[DFT (PBEsol)] MgBeHg8S4Se6 [C2] (remark: doubtful: it relaxed to a cell whose proportions differ from the given one's by over 8%): energy relative to the composition-weighted average of MgHg4S2Se3 and BeHg4S2Se3 in their Imm2 forms = -9.401 meV/atom
[optPBE-vdW] AgGa2Pt [No. 26]: heat of formation = -0.3 eV atom⁻¹
[HISS] α-AgGaO2 [R-3m], Bi substituting for Ag, 1 in 13 (remark: doubtful): calculated largest gap near E_F = 1.215 eV; vs experiment: undoped AgGaO2 (α, R-3m): band gap 2.4 eV
[DFT (r2SCAN)] Al4AsP2Sb [No. 156], neutral aluminum vacancy defect (Vac_Al) (next to 1 As and 3 Sb), 72-atom cell (remark: doubtful): total spin moment per cell = 0.500 μB, highest spin moment of any atom = 0.040 μB
[DFT (PBEsol)] Pd2Ni6N, (111) film, about 8 Å thick (on the ordered crystal's own axes): unit cell dimension a = 5.169 Å, mean NN distance = 2.012 Å, vertical height h between the lowest and highest atoms = 6.497 Å
[DFT (PBEsol)] Ba3FeN3 [No. 176], sulfur replacing nitrogen (S_N), 1 in 12: substitution energy E_sub = -0.9 eV
[hybrid DFT (HSE06)] InGaZnO4 [R3m], Co substituting for In, 1 in 4: calculated largest gap near E_F = 3.278 eV, calculated occupied-unoccupied gap = 3.278 eV; vs experiment: undoped InGaZnO4 (R-3m): band gap 3.5 eV (single crystal)
[BLYP] CdCsLiO2 [No. 12]: heat of formation = -1.4 eV atom⁻¹
[r2SCAN+SOC] C4Nb2TaW(11-20) [No. 160], 4.7 Å film (remark: doubtful: it includes the strain energy of another functional's geometry): surface energy γ = 3.2 J/m^2
[r2SCAN+rVV10] cubic antiperovskite Ca3GeO [No. 221], tellurium replacing germanium (Te_Ge), 1 in 8: calculated largest gap near E_F = 0.274 eV, calculated occupied-unoccupied gap = 0.000 eV; vs experiment: undoped Ca3GeO (Imma): band gap 0.8 eV (powder, diffuse reflectance)
[hybrid DFT (HSE06)] Zr4NS, (110) film, about 8 Å thick ({100} on the underlying tetragonal axes): calculated energy band gap = 0.0 eV
[DFT (PBEsol)] CSi5Sn2 [No. 6], boron replacing carbon (B_C), 1 in 4: density of states within about 0.4 eV of the Fermi energy = 0.244 states/eV per atom
[DFT (LDA)] CaCuAsF [P4/nmm]: density of states within about 0.4 eV of the Fermi energy = 0.397 states/eV per atom
[hybrid DFT (HSE06)] potassium calcium bromide(0001) [No. 148], 14.3 Å film: calculated energy band gap = 5.6 eV
[r2SCAN+D3(BJ)] SiTaV [No. 189], neutral hydrogen interstitial defect (H_i), 27-atom cell, from the pure elements (remark: doubtful: it includes the strain energy of another functional's geometry): ΔE_f = 0.2 eV
[vdW-DF-cx] Ag2Al3Ca2 [No. 12], zinc replacing silver (Zn_Ag), 1 in 12: density of states within about 0.4 eV of the Fermi energy = 0.484 states/eV per atom